Simulation summary

formula & space group & case & functional & volume [Å³ per atom] & experiment \\
\hline
LT-GePtTi & - & - & LDA & 16.9 & - \\
InP & - & -0.5% [111] uniaxial strain & LDA & 25.0 & unstrained InP (F-43m): volume 25.27 Å³/atom (diffraction) \\
NaIn & Fd-3m & +2.4% biaxial strain in the (001) plane & MACE-MPA-0 (machine-learned potential) & 26.3 & unstrained NaIn (Fd-3m): volume 24.63 Å³/atom (diffraction) \\
perovskite-type BRh$_3$Y & Pm$\bar{3}$m & - & GGA-PBEsol & 14.3 & volume 14.44 Å³/atom (diffraction) \\